DFT results

crystal & space group & system & method & remark & result & expt. \\
\hline
R-Nb2O5 & - & ε_[001] = -3%, uniaxial & BLYP & - & calculated minimum direct energy gap 2.430 eV & unstrained Nb2O5 (orthorhombic, Pbam): band gap 3.5 eV \\
ZrSiC2 & P3m1, no. 156 & - & PET-OMat-S+D3(BJ) (machine-learned potential) & - & G_VRH 29.17 GPa; aggregate Young's modulus Y (VRH) 82.18 GPa; single-crystal elastic constant C11 244.3 GPa; single-crystal elastic constant C12 81.49 GPa; single-crystal elastic constant C13 114.2 GPa; single-crystal elastic constant C33 240.8 GPa & - \\
WMo2Pt & P4_2/mmc, no. 131 & with the lattice vectors of TiMo2Pt & SCAN+rVV10 & - & density of states within about 0.2 eV of the Fermi energy 0.937 states/eV per atom & - \\
Cd4Zn2Se2Te3S & P1, no. 1 & +2% equibiaxial strain in (100), other strain components zero & Stillinger-Weber (force field) & - & lowest optical-branch frequency at the BZ center (negative for an imaginary mode) 64.90 cm^-1 & - \\
BaCe2Se3 & P-3m1, no. 164 & - & optB86b-vdW & - & E_form -1.9 eV atom⁻¹ & - \\
BaFBr & Pnma, no. 62 & - & HSE & - & mean atomic volume 32 Å³ per atom & BaFBr (P4/nmm): volume 25.20 Å³/atom (diffraction) \\
Ga & R-3m & at 3 GPa & PET-OMat-S (machine-learned potential) & without LO-TO splitting & top zone-centre optical mode 276 cm^-1 & Ga (Cmce) at ambient pressure: highest zone-centre phonon 246 cm⁻¹ (Raman scattering) \\
AgAlS2 & R-3m, no. 166 & - & DSH & - & calculated minimum direct energy gap 3.319 eV & AgAlS2 (chalcopyrite, I-42d): band gap 3.13 eV \\
Cu3Al3SiSe8 & P-4, no. 81 & - & r²SCAN & without LO-TO splitting & top zone-centre optical mode 428 cm^-1 & - \\
ZrSn2S3Se3 & P3m1, no. 156 & uniaxially strained by +1.5% along [11-20], zero transverse strain & GW (G0W0 from r2SCAN) & - & calculated energy band gap 1.4 eV & - \\
Rb2Cu2HfS4 & C222, no. 21 & uniaxially strained by +3% along [001], zero transverse strain & HSEsol & doubtful: the k-points may have missed a band edge, or a crossing of bands & calculated energy band gap 3.2 eV & - \\
Janus SnSSe & P3m1, no. 156 & - & rev-vdW-DF2 & - & mean atomic volume 25 Å³ per atom & - \\
TiNb5Sb2 & P-4m2, no. 115 & - & r²SCAN & doubtful & room-temperature resistivity 131 μΩ-cm & - \\
YVSe4 & I4_1/a, no. 88 & - & AM05 & doubtful: the gap is so narrow that the bands may be crossed or inverted & calculated energy band gap 0.1 eV & - \\
ScTl2InCl6 & R3 & -3% uniaxial strain along [1-100] & GGA-PBEsol & - & lowest optical-branch frequency at the BZ center (negative for an imaginary mode) 32.29 cm^-1; orientationally averaged electronic relative permittivity ε_r,∞ 4.090; directionally averaged long-wavelength refractive index 2.022 & - \\
TiPd5Zn & P4/mmm, no. 123 & - & HSE & - & single-crystal elastic constant C33 159.0 GPa; single-crystal elastic constant C44 82.66 GPa; Hill-averaged Poisson ratio 0.334; polycrystalline longitudinal sound velocity 4.730 km/s; aggregate shear-wave velocity V_S 2.362 km/s; elastic Debye temperature θ_D 316.3 K & - \\